First-principles data

Sn2Rh (space group Fm-3m)
functional: PET-MAD-S 1.6 (machine-learned potential)
lowest optical phonon at the zone centre (negative if imaginary): 145.2 cm⁻¹

KAlSTe (space group I212121)
functional: DFT-r2SCAN
remark: doubtful: it includes the strain energy of another functional's geometry
energy of formation: -1.18 eV per atom

TiGeSi2O8 (space group Pm)
functional: GW (G0W0@r2SCAN)
calculated band gap: 3.56 eV

Pt2Ag3Fe4 (space group Imm2)
functional: DFT-PBEsol
net moment: 1.29 μB per atom

Zr3SSe3Te2 (space group Cm)
functional: rev-vdW-DF2
mean distance from the Zr site to its 6 nearest neighbours: 2.745 Å

palladium trifluoride (PdF3) (space group R-3c), ε_biax = +1.2% in the (10-10) plane
functional: PET-OMat-S (machine-learned potential)
volume: 14.0 Å³ per atom
measured: unstrained PdF3 (R-3c): volume = 12.78 Å³/atom (diffraction)

ordered In0.5Ga0.25Al0.25N (space group Amm2), uniaxial [100] strain of -0.5%
functional: B3PW91
calculated band gap: 2.18 eV

iron(II) oxide (FeO) (space group I4/mmm)
functional: DFT-r2SCAN
remark: not the ground state
density of states within about 0.4 eV of the Fermi level: 1.138 states/eV per atom
shear modulus (Hill average): 69.12 GPa
Young's modulus (Hill average): 184.7 GPa
largest spin moment on one atom: 3.649 μB
Poisson's ratio (Hill average): 0.336
longitudinal speed of sound in a polycrystal: 6.829 km/s
measured: FeO (Fm-3m): ordered moment = 4.03 μB (for Fe, for the composition Fe₀.₉₉O, at 8 K, by neutron diffraction, on a powder); FeO (rock salt, Fm-3m): longitudinal speed of sound = 6.35 km/s (polycrystal); FeO (wüstite, Fm-3m): shear modulus = 47 GPa (298 K, polycrystalline average)